Computed values

monoclinic lithium hafnium oxide (Li₆Hf₂O₇) (space group C2/c), biaxially strained by +1.5% in the (001) plane by DFT (PBE) → V/N 11 Å3/atom
h-TiAl₂, +1% uniaxial deformation along [010] by DFT-LDA → V/N 15 Å3/atom [observed: unstrained TiAl2 (Cmmm): volume = 16.09 Å³/atom (diffraction)]
tetragonal CsSnClI₂ (space group P4/mmm), 4 GPa by DFT (PBEsol) → V/N 36 Å3/atom
tetragonal intermetallic Al₂Rh (space group P4/mmm) by MACE-MPA-0 (machine-learned potential) → V/N 17 Å3/atom